Simulation summary

We ran PBE+D3(BJ) on monoclinic CrI2 [P21] ((010) biaxial strain, ε = +4.5%) and found that its magnetic moment is 0.00 μB per atom.
When monoclinic Ta2O5 [Cm] (applied [001]–[010] shear of +0.75%) is calculated with HSE06@PBE, the calculated smallest direct gap is 5.146 eV. When unstrained Ta2O5 (Amm2) is measured, the band gap is 4.0 eV (powder, diffuse reflectance).
We ran rSCAN on CsSrFe4As4 [C2/m] and found that its magnetic moment is 0.80 μB per atom.
When tetragonal LiPbN [P42/mmc] (under 3 GPa) is calculated with RPBE, the density of states within about 0.2 eV of the Fermi level is 0.242 states/eV per atom.
When monoclinic YScSi2O7 [C2] is calculated with GW (G0W0@PBE), the calculated band gap is 7.61 eV.
When tetragonal MoGeSi [I4mm] ((001) biaxial strain, ε = +3%) is calculated with GGA-PBEsol, the energy relative to the unstrained cell is 32.75 meV/atom and the mean in-plane stress, positive in tension is 11.89 GPa.
We ran PET-MAD-S 1.6+D3(BJ) (machine-learned potential) on trigonal In4Se3S [P3m1] and found that its lowest optical phonon at the zone centre (negative if imaginary) is 18.85 cm⁻¹.
We ran SevenNet-0 (machine-learned potential) on monoclinic Zn2GaAl3O8 [Cm] ((100) biaxial strain, ε = +1.6%) and found that its volume is 10.5 Å³ per atom.
We ran SCAN on monoclinic CrTiCN [Cm] and found that its density of states within about 0.4 eV of the Fermi level is 0.135 states/eV per atom and its largest spin moment on one atom is 2.293 μB.
When a freestanding sheet of WMoO6 is calculated with GGA-PBEsol (remark: doubtful: the gap is so narrow that the bands may be crossed or inverted), the calculated band gap is 0.02 eV.
We ran LDA on zinc-blende GeC [F-43m] (-0.75% biaxial strain in the (110) plane) and found that its electron effective mass is 0.32 electron masses.
When In4Sb3I3 [P2/m] (-2.25% biaxial strain in the (001) plane) is calculated with PET-MAD-S 1.6 (machine-learned potential), the volume is 33.6 Å³ per atom.
When tetragonal NaBiTi2O6 [P4mm] (under 4 GPa) is calculated with GLLB-SC (remark: doubtful), the electron effective mass is 0.94 electron masses.
We ran GGA-PBEsol on half-Heusler HfNiSi (under 8 GPa) and found that its lowest optical phonon at the zone centre (negative if imaginary) is 265.6 cm⁻¹.
We ran rev-vdW-DF2 on monoclinic Ge4STe3 [Pm] and found that its formation energy is -0.14 eV per atom.
We ran GGA-PBE on InCrO3 [R3c] (-2% biaxial strain in the (10-10) plane) and found that its magnetic moment is 0.60 μB per atom.
When wurtzite BN ((0001) biaxial strain, ε = +1.5%) is calculated with GGA-PBEsol, the lowest optical phonon at the zone centre (negative if imaginary) is 467.0 cm⁻¹ and the mean electronic relative permittivity is 4.599. In experiments on unstrained BN (phase not stated), the electronic permittivity is 4.5.
We ran GGA-PBE on SiWO5 [Pm] (remark: doubtful) and found that its electron effective mass is 2.35 electron masses.
We ran MACE-MPA-0 (machine-learned potential) on ScAlO3 [C2/m] and found that its bulk modulus is 160 GPa. Measurements on ScAlO3 (Pnma) find a bulk modulus of 218 GPa (isothermal equation of state from diffraction to 5.2 GPa).
We ran r²SCAN on AuScHg2 [Fm-3m] and found that its density of states within about 0.2 eV of the Fermi level is 0.390 states/eV per atom and its mean Fermi velocity is 7.655 10⁵ m/s.
We ran LDA on tetragonal Ti2V2CN [I-4m2] and found that its volume is 11.5 Å³ per atom.
When PtCuAl [Imma] is calculated with EAM (force field) (remark: doubtful: it relaxed to a cell whose proportions differ from the given one's by over 8%), the shear modulus (Hill average) is 38.24 GPa, the Young's modulus (Hill average) is 104.2 GPa, the Poisson's ratio (Hill average) is 0.362, the longitudinal speed of sound in a polycrystal is 4.015 km/s, the transverse speed of sound in a polycrystal is 1.867 km/s and the elastic Debye temperature is 257.2 K.
We ran GGA-PBE on tetragonal YCo4Al4Sn4 [I4/mmm] and found that its largest spin moment on one atom is 0.000 μB.
When WMo3S2Se6 [Cm] is calculated with r2SCAN+D3(BJ), the shortest distance from S to its first shell of neighbours is 2.401 Å and the longest distance from S to its first shell of neighbours is 2.411 Å.